PuFeAl (space group P-62m)
functional: DFT-r2SCAN
volume: 18 Å3/atom

Cu2SiSeS2 (space group Imm2)
functional: DFT-HSE06
volume: 19 Å3/atom

FeB (space group Cmcm)
functional: r2SCAN+rVV10
volume: 8 Å3/atom
measured: FeB (Pnma): volume = 8.23 Å³/atom (300 K, diffraction)

Ag2MgSiS4 (space group I-42m)
functional: r2SCANh
volume: 22 Å3/atom

Ca2HgZnS4 (space group I-42m)
functional: DFT-r2SCAN
volume: 26 Å3/atom

Mn (space group Im-3m)
functional: DFT-r2SCAN
volume: 15 Å3/atom
measured: Mn (I-43m): volume = 12.20 Å³/atom (diffraction)

L12 Pd3Sn
functional: DFT-r2SCAN
volume: 16 Å3/atom
measured: volume = 15.71 Å³/atom (diffraction)

Ba3RhO5 (space group Immm)
functional: DFT-r2SCAN
volume: 17 Å3/atom

Th3Cu4Si4 (space group Immm)
functional: DFT-r2SCAN
volume: 18 Å3/atom

Hf6C5 (space group C2/m)
functional: r2SCAN+rVV10
volume: 14 Å3/atom

Al2GeSe (space group I-42d)
functional: r2SCAN+rVV10
volume: 24 Å3/atom

AgCuGa2Te2S2 (space group C2)
functional: r2SCAN+rVV10
volume: 24 Å3/atom

In4Se3S (space group P6_3mc)
functional: r2SCAN+rVV10
volume: 29 Å3/atom

Y3Pd3Sb4 (space group I-43d)
functional: r2SCAN+rVV10
volume: 23 Å3/atom

Hf6C (space group R-3)
functional: DFT-r2SCAN
volume: 20 Å3/atom

Bi2NiO6 (space group P42/mnm)
functional: DFT-r2SCAN
volume: 13 Å3/atom